First-principles data

rev-vdW-DF2 gives MoHf2S3Te3 [#8] a formation energy of -0.94 eV/atom.
When NiO (Fm-3m) is measured, the volume is 9.08 Å³/atom (diffraction). SevenNet-l3i5 (machine-learned potential) predicts that nickel oxide [#166] has a volume of 9.4 Å³/atom.
r2SCAN predicts that Na2Li6CrO6 [P63cm] has a magnetic moment of 0.13 μB/atom.
MACE-MPA-0+D3(BJ) (machine-learned potential) predicts that ordered Hf0.5Ti0.5S2 [#164] (+2% (0001) biaxial strain) has a volume of 20.8 Å³/atom.
Experiment gives unstrained AlSb (phase not stated) a smallest direct gap of 2.2 eV (77 K). HSE06@PBE gives wurtzite AlSb [P63mc] (-2.25% biaxial strain in the (10-10) plane, other dimensions held) a calculated smallest direct gap of 1.520 eV.
PBE predicts that In2GaAlO6 [Cm] has a formation energy of -1.83 eV/atom.
AM05 predicts that titanium nitride [#225] (lattice fixed to that of InN) has a density of states within about 0.2 eV of the Fermi level of 0.637 states/eV per atom and a mean Fermi velocity of 5.134 10⁵ m/s.
PBE+U predicts that a 2D sheet of VSSe (remark: doubtful) has an electron affinity of 6.23 eV.
PBEsol gives PbGe3O8 [#71] (lattice fixed to that of PbSi3O8) a mean distance to the nearest neighbour of 1.846 Å and a mean distance from the Ge site to its first shell of neighbours of 1.840 Å.
LDA predicts that Ba2OS [#166] (-1% (0001) biaxial strain) has a volume of 24.8 Å³/atom.
In experiments on GeO2 (P42/mnm), the volume is 9.22 Å³/atom (diffraction). LDA predicts that β-quartz GeO2 [P6222] has a volume of 16.0 Å³/atom.
MACE-MPA-0+D3(BJ) (machine-learned potential) gives As4O3S3 [C2] a formation energy of -0.68 eV/atom.
Experimentally, GaP (F-43m) has a smallest direct gap of 2.78 eV (zincblende, 300 K). GW (G0W0 from PBE) gives zinc-blende gallium phosphide a calculated smallest direct gap of 2.663 eV.
In the lab, SiC (phase not stated) shows a formation enthalpy of -15 kcal/mol (298 K). r2SCAN predicts that 2H-silicon carbide [#186] (from an initial WZ structure) has a formation energy of -0.36 eV/atom.
revPBE predicts that Ga4In2P5As [#8] (uniaxial [100] strain of -3.6%, laterally clamped) has a hole mass (harmonic mean over directions) of 0.253 m_e.
PBEsol gives CoNi2Cu [P2/m] (-1.2% biaxial strain in the (010) plane) (remark: doubtful) a mean in-plane stress, positive in tension of -5.340 GPa.
PBE gives ordered Mg0.25Zn0.75O [#156] (+1.5% (0001) biaxial strain) a lattice constant a of 3.342 Å, a lattice constant c of 20.73 Å, a density of 4.712 g/cm³, a mean distance to the nearest neighbour of 2.011 Å, a shortest distance from O to its first shell of neighbours of 2.001 Å and a longest distance from O to its first shell of neighbours of 2.026 Å.
HSE06 predicts that Cu2Ni [#225] has a calculated band gap of 0.00 eV.
PBEsol gives Ru6ZrSrSi4 [#191] (under 8 GPa pressure) a lattice constant a of 5.400 Å, a lattice constant c of 7.184 Å, a density of 8.214 g/cm³, a mean distance to the nearest neighbour of 2.488 Å, a shortest distance from Ru to its first shell of neighbours of 2.351 Å and a longest distance from Ru to its first shell of neighbours of 2.700 Å.
rev-vdW-DF2 gives Ge2InSbTe5 [#156] (uniaxial [11-20] strain of +1%, laterally clamped) a mean distance to the nearest neighbour of 2.933 Å, a shortest distance from In to its first shell of neighbours of 2.932 Å and a longest distance from In to its first shell of neighbours of 3.152 Å.
PET-OMAD-S (machine-learned potential) gives CaMgZn4As4 [P2/m] (remark: without LO-TO splitting) a highest zone-center phonon of 237 cm-1.
r2SCAN gives Mg5S2Se3 [I-4m2] (remark: doubtful) a hole mass (harmonic mean over directions) of 0.669 m_e.
r2SCAN gives CuPb2TeO6 [#87] (+1% (001) biaxial strain) a hole mass (harmonic mean over directions) of 1.383 m_e, a largest spin moment on one atom of 0.688 μB, an energy relative to the unstrained cell of 1.540 meV/atom and a mean in-plane stress, positive in tension of 1.893 GPa.
In experiments on Al1.5Ga0.5O3 (alloy, R-3c), the band gap is 7.88 eV (film, XPS energy-loss onset). PBEsol predicts that ordered Al1.5Ga0.5O3 [#148] (-1% (0001) biaxial strain) has a calculated smallest direct gap of 5.064 eV.